Calculated properties

EAM (force field) run on Au2Ni (I4/mmm, No. 139) finished: volume = 15.1 Å³ per atom
r2SCAN+D3(BJ) run on P4Se3S3 (P21) finished: volume = 23.9 Å³ per atom
PBEsol run on Hg2MgTe3 (Imm2, No. 44) finished: volume = 34.2 Å³ per atom
MACE-MPA-0 (machine-learned potential) run on Co2YGe2 (P4/nmm, No. 129) finished: volume = 15.9 Å³ per atom
PBEsol run on A15 PtMo3 (Pm-3n, No. 223) finished: volume = 15.2 Å³ per atom [measured: volume = 15.50 Å³/atom (diffraction)]
PBEsol run on Tl2InTiCl6 (R-3) finished: volume = 28.3 Å³ per atom
EAM (force field) run on Mo7W5 (C2/m, No. 12) finished: volume = 15.8 Å³ per atom
r2SCAN run on Ag2ThNa2Se4 (C2/m, No. 12) finished: volume = 25.4 Å³ per atom
MACE-MPA-0 (machine-learned potential) run on SnPb2CaTe4 (P2/m, No. 10) finished: volume = 34.4 Å³ per atom
r2SCAN run on BiWSc2O8 (Cmmm, No. 65) finished: volume = 12.5 Å³ per atom
PET-OMAD-S (machine-learned potential) run on GaTi2Ge3 (Amm2, No. 38) finished: volume = 15.5 Å³ per atom
PET-OMat-S+D3(BJ) (machine-learned potential) run on Hf3S5Te (P31m, No. 157) finished: volume = 23.2 Å³ per atom
r2SCAN run on Ca10N4Se3S (P1) finished: volume = 21.5 Å³ per atom
r2SCAN run on Hf3Ni2Si4 (C2/m) finished: volume = 14.9 Å³ per atom
r2SCAN+SOC run on GaBaSbF (P4/nmm, No. 129) finished: volume = 24.9 Å³ per atom
r2SCAN run on Pd3PtTe8 (P-3m1, No. 164) finished: volume = 25.2 Å³ per atom
PBEsol run on Ta4Ir5Zn (P4/mmm) finished: volume = 15.2 Å³ per atom
mBEEF run on TiPt5P (P4/mmm) finished: volume = 14.7 Å³ per atom
PET-OMAD-S (machine-learned potential) run on Sn6Te5 (C2/m) finished: volume = 30.3 Å³ per atom
PBEsol run on La2AuZnSi2 (P-6m2) finished: volume = 22.4 Å³ per atom
HSE06+D3 run on Bi2Te3 (Pnma, No. 62) finished: volume = 34.8 Å³ per atom [measured: Bi2Te3 (R-3m): volume = 33.95 Å³/atom (diffraction)]
PET-OMat-S (machine-learned potential) run on BaCa4Te5 (C2/m) finished: volume = 35.1 Å³ per atom
PBEsol run on Rh4Fe16MoCr3 (P-43m, No. 215) (remark: doubtful) finished: volume = 11.6 Å³ per atom
r2SCAN run on SnGaBaSb3 (P2_1/m, No. 11) finished: volume = 33.6 Å³ per atom